Crystal  Space group  System  Theory  Remark  Result  experimental value
orthorhombic IrCd2  Cmcm  -  r2SCAN meta-GGA  -  atomic volume 20.9 A^3/atom  -
tetragonal NaAgCu2Se2  P4/nmm  -  r2SCAN meta-GGA  -  density ρ 6.41 g/cc; E_compound − E_competing phases 66 meV/atom; cohesion energy 3.21 eV per atom  -
tetragonal LaAuSb2  P4/nmm  -  r²SCAN+rVV10  -  density ρ 9.23 g/cc; E_compound − E_competing phases 30 meV/atom; cohesion energy 4.28 eV per atom; Fermi-level density of states 0.24 per eV per atom  -
orthorhombic NO2I  Pmmn  -  r²SCAN+D4  -  heat of formation -0.04 eV per atom  -
monoclinic Mn5O8  C2/m  double counting: following, kelvin: 600  PBEsol+DMFT at 600 K  -  magnetic-ion PDOS normalized to the total DOS at the poorer DMFT gap edge (0 when the gap is absent or determined by a wide band) 60 %  -
Sr2MnO3F  P4/nmm  -  HSE06 hybrid DFT  -  heat of formation -2.81 eV per atom  -
triclinic KGaSn2Se6  P1  -  r²SCAN+rVV10  -  theoretical band gap 1.57 eV  -
SrLa3ZnNiO8  Cm  -  r²SCAN+U  -  E_compound − E_competing phases 6 meV/atom  -
Ni8Te  I4/mmm  -  r²SCAN+rVV10  -  net magnetization 0.44 Bohr magnetons per atom  -
ThClF3  C2/m  -  HSE06 hybrid DFT  -  theoretical band gap 6.68 eV  -
hexagonal FeI3  P63/mcm  -  r²SCAN+rVV10  -  energy of antiparallel relative to parallel spins with identical cell and atomic positions -45.5 meV per magnetic atom; change in ferromagnetic stabilization energy per 1% increase in volume 2.30 meV per magnetic atom; relative volume excess of the ferromagnetic state over the antiparallel spin state 1.87 %; ratio of local moment magnitudes in the ferromagnetic state to those in the antiferromagnetic state 1.01; fraction of the energy advantage of antiparallel over parallel spins lost on a 1% increase in volume 5.1 %; energy difference E_FM − E_AFM at the same geometry 45 meV per magnetic atom  -
monoclinic BaFe4S7  Cm  -  r2SCAN meta-GGA  -  site magnetic moment (max.) 3.42 μB; volume magnetization μ_0M 0.00 T; energy gain of the FM state over the most stable alternative spin configuration -477.7 meV per magnetic atom  -
tetragonal YCoIrGa2  P4/nmm  -  DFT (PBE)  -  shear elastic modulus 30.6 GPa; E-modulus 85 GPa  -
orthorhombic Cs2NiFeO4  Cmc21  -  r²SCAN+rVV10  the magnetic order is undecided  site magnetic moment (max.) 3.35 μB; volume magnetization μ_0M 0.16 T; energy gain of the FM state over the most stable alternative spin configuration -330 meV per magnetic atom  -
cubic Hg3Te2I2  I213  -  r2SCAN meta-GGA  -  ion-clamped dielectric constant (r²SCAN) 6.95  -
orthorhombic Sr2LaGaO5  Fmmm  -  HSE06 hybrid DFT  -  theoretical band gap 4.99 eV  -
PdCl2  C2/m  -  r2SCAN meta-GGA  -  ion-clamped dielectric constant (r²SCAN) 4.71  -
LiFe2O3  P2  -  r²SCAN+U+rVV10  -  density ρ 4.87 g/cc; E_compound − E_competing phases 59 meV/atom  -
tetragonal AcFe2Si2  I4/mmm  -  r2SCAN meta-GGA  -  heat of formation -0.39 eV per atom  -
CsMn2AsS  Cmmm  -  r²SCAN+rVV10  -  atomic volume 25.0 A^3/atom  -
TlSe-type InGaTe2  I4/mcm  compare: elements  DFT (PBEsol)  -  GGA-PBEsol bandgap E_g 0.00 eV  -
rhombohedral Ba2SrNb2O8  R-3m  -  r2SCAN meta-GGA  -  heat of formation -3.14 eV per atom  -
CsLi4Cl5  Cmc21  -  r²SCAN+rVV10  -  net magnetization 0.00 Bohr magnetons per atom  -
monoclinic MnVF8  P21  -  r²SCAN+U+rVV10  -  heat of formation -2.73 eV per atom  -
triclinic Mg4TiSi3O12  P1  -  HSE06 hybrid DFT  -  heat of formation -2.93 eV per atom  -
tetragonal CsFeO2  I-42d  -  r2SCAN meta-GGA  -  max. AM spin splitting 0.16 eV; energy of the lowest non-altermagnetic order relative to the lowest altermagnetic order 102.9 meV per magnetic atom  -
monoclinic Y2SbS3I3  P21/m  -  r²SCAN+D4  -  net magnetization 0.00 Bohr magnetons per atom  -
h-HoMnO3  -  -  r2SCAN meta-GGA  4f levels left out  theoretical smallest direct gap 1.01 eV  optical gap 1.35 eV (powder, absorption edge)
rock-salt LaN  Fm-3m  -  r2SCAN meta-GGA  -  bulk modulus 132 GPa  bulk modulus 135 GPa (rocksalt (B1), powder, 300 K, high-pressure XRD)
rhombohedral Th2W2Fe15  R-3m  -  r2SCAN meta-GGA  -  heat of formation 0.06 eV per atom  -
rhombohedral TmZrPd4Sn2  R-3m  -  DFT (PBE)  4f moments left out  net magnetization 0.00 Bohr magnetons per atom  -
trigonal Ba2PbI6  P-3  -  HSE06 hybrid DFT  -  theoretical band gap 3.11 eV  -